First-principles data

PBEsol predicts that S2 Te1 Zn3 in P63mc has an average volume per atom of 21.9 Å³/atom.
r2SCAN0 predicts that Al1 Ga2 P3 in I-4m2 has a computed energy band gap of 3.07 eV.
r2SCAN predicts that As2 Ni2 Zr1 in P-3m1 has an electronic density of states near the Fermi level (within about 0.2 eV) of 0.618 states/eV per atom, a Drude plasma energy ħω_p averaged over directions of 4.883 eV, an in-plane Drude plasma frequency of 4.806 eV, a bare c-axis plasma frequency ωp,c of 5.034 eV, a direction-averaged ρλ of 10.59 10⁻¹⁶ Ω m² and a (ρλ)_ab of 10.93 10⁻¹⁶ Ω m².
HSE06 predicts that Al2 Ru1 in Fddd (under an applied pressure of 3 GPa) has an average volume per atom of 13.4 Å³/atom.
SCAN gives B3 N2 P1 in I-4m2 (under an applied pressure of 12 GPa) a computed energy band gap of 1.51 eV.
SevenNet-0 (machine-learned potential) gives Ta2CrFe in P4/mmm (remark: without LO-TO splitting) a highest Γ-point phonon frequency of 205 cm^-1.
PBEsol predicts that Nowotny–Juza LiZnP (under an applied pressure of 6 GPa) has an average volume per atom of 14.1 Å³/atom. When LiZnP (F-43m) at ambient pressure is measured, the volume is 16.08 Å³/atom (diffraction).
HSE06+BSE predicts that β-BeO (+2.4% biaxial strain in (100), no Poisson relaxation) has a binding energy of the first direct exciton of 0.685 eV, an EX (lowest bright state) of 7.937 eV and an index of refraction n at a wavelength of 589 nm accounting for electron-hole attraction of 1.766. When unstrained BeO (hexagonal, P63mc) is measured, the refractive index is 1.719 (293 K). When unstrained BeO (wurtzite, P63mc) is measured, the exciton binding energy is 175 meV.
rMS-RPBEl predicts that Al1 Li1 O8 Se2 in C2/m (remark: doubtful: it relaxed to a cell whose proportions differ from the given one's by over 8%) has a formation energy of -1.19 eV/atom.
HSE06 predicts that hexagonal Na3Sb in P63/mmc (under an applied pressure of 8 GPa) has a computed energy band gap of 1.76 eV. As measured, Na3Sb (hexagonal, Na3As type, P63/mmc) has a band gap of 1.1 eV (n-type).
r2SCAN+D3(BJ) gives Cs1 Rb3 Se2 in P-4m2 (lattice fixed to that of CsRb3S2) a computed energy band gap of 2.27 eV.
SevenNet-l3i5 (machine-learned potential) gives LaLuCN2O2 in P3m1 a bulk modulus of 114 GPa.
PET-OMat-S (machine-learned potential) predicts that Ga1 Rh1 Ru1 Ta1 in F-43m has a single-crystal elastic constant C11 of 114.6 GPa, a single-crystal elastic constant C12 of 267.4 GPa and a single-crystal elastic constant C44 of 83.56 GPa.
PET-OMAD-S (machine-learned potential) gives Cu1 In1 Sc2 in P4/mmm (under an applied pressure of 1 GPa) a lowest Γ-point phonon frequency excluding acoustic modes (imaginary reported as negative) of 108.4 cm^-1.
AM05 gives Al1 Co3 Ti2 in R-3m (lattice fixed to that of Sc2Co3Al) a computed energy band gap of 0.00 eV.
r2SCAN gives Cu1 Ga2 Pt2 in P-3m1 an electronic density of states near the Fermi level (within about 0.2 eV) of 0.357 states/eV per atom.